{"compound": "MgTe", "space_group": "R-3m", "method": "r2SCAN+D3(BJ)", "volume [Å³/atom]": 32.8, "lab value": "MgTe (P63mc): volume 32.42 Å³/atom (diffraction)"}
{"compound": "Al2Ir2FeMnNb2", "space_group": "P-4m2, #115", "system": "+1.5% equibiaxial strain in (001)", "method": "r²SCAN", "volume [Å³/atom]": 14.8}
{"compound": "Co9FeIn2N3", "space_group": "P-3m1, #164", "method": "GGA-PBEsol", "volume [Å³/atom]": 10.6}
{"compound": "Sn2BiNi4Sb", "space_group": "I4/mmm, #139", "method": "r²SCAN", "volume [Å³/atom]": 18.3}
{"compound": "Ag2GeS3", "space_group": "Cmc21, #36", "method": "PET-OMat-S (machine-learned potential)", "volume [Å³/atom]": 22.9, "lab value": "volume 22.06 Å³/atom (diffraction)"}
{"compound": "MgS", "space_group": "R3m", "method": "PET-OMat-S (machine-learned potential)", "volume [Å³/atom]": 23.1, "lab value": "MgS (Fm-3m): volume 17.61 Å³/atom (diffraction)"}
{"compound": "ordered SnSe0.625S0.125Te0.25", "space_group": "F222, #22", "method": "GGA-PBEsol", "volume [Å³/atom]": 27.1}
{"compound": "R-niobium(V) oxide", "method": "r2SCAN+rVV10", "volume [Å³/atom]": 13.9, "lab value": "volume 14.64 Å³/atom (diffraction)"}
{"compound": "Si4CSn3", "space_group": "Pmm2, #25", "system": "+2% equibiaxial strain in (001)", "method": "r²SCAN", "volume [Å³/atom]": 22.4}
{"compound": "CoVGe", "space_group": "I4mm, #107", "method": "GGA-PBEsol", "volume [Å³/atom]": 12.1}
{"compound": "Cu13Pd2", "space_group": "P-1, #2", "system": "+3% equibiaxial strain in (001)", "method": "PET-OMat-S (machine-learned potential)", "volume [Å³/atom]": 12.6}
{"compound": "barium zincate", "space_group": "P3121, #152", "system": "+2% uniaxial strain parallel to [0001]", "method": "MACE-MPA-0 (machine-learned potential)", "volume [Å³/atom]": 17.8, "lab value": "unstrained BaZnO2 (P3121): volume 17.00 Å³/atom (diffraction)"}
{"compound": "HfRb2ClBr5", "space_group": "I4mm, #107", "method": "PET-OMAD-S (machine-learned potential)", "volume [Å³/atom]": 32.4}
{"compound": "MgZn3STe3", "space_group": "Amm2", "system": "-2% uniaxial strain along [100]", "method": "HSE", "volume [Å³/atom]": 27.4}
{"compound": "dicalcium silicate", "space_group": "I4/mmm, #139", "system": "external pressure of 16 GPa", "method": "WC", "volume [Å³/atom]": 9.8, "lab value": "Ca2SiO4 (P21/c) at ambient pressure: volume 12.32 Å³/atom (diffraction)"}
{"compound": "PtCoMnMg", "space_group": "P-42m, #111", "method": "GGA-PBEsol", "volume [Å³/atom]": 13.3}